We ran TM on Pb₂ZrTiO₆ (P4/mmm, No. 123) and found that its onset of the high-absorption region (α ≥ 10/μm) is 3.048 eV, its reflectance R at λ = 589 nm is 25.37 %, its optical constant n at 589 nm is 3.030, its extinction coefficient at 589 nm is 0.005, its optical constant n at 193 nm is 2.315 and its extinction coefficient at 193 nm is 2.013. Measurements on PbZr0.5Ti0.5O3 (alloy, P4mm) find a refractive index of 2.54 (film, ellipsometry at 633 nm).
When tetragonal BaTiO3 (P4mm) (+5.4% shear strain between [100] and [001]) is calculated with DFT-HSE06, the onset of the high-absorption region (α ≥ 10/μm) is 4.611 eV, the reflectance R at λ = 589 nm is 13.96 %, the optical constant n at 589 nm is 2.193, the extinction coefficient at 589 nm is 0.000, the optical constant n at 193 nm is 2.088 and the extinction coefficient at 193 nm is 1.566. As measured, unstrained BaTiO3 (P4mm) has a refractive index of 2.4 (average).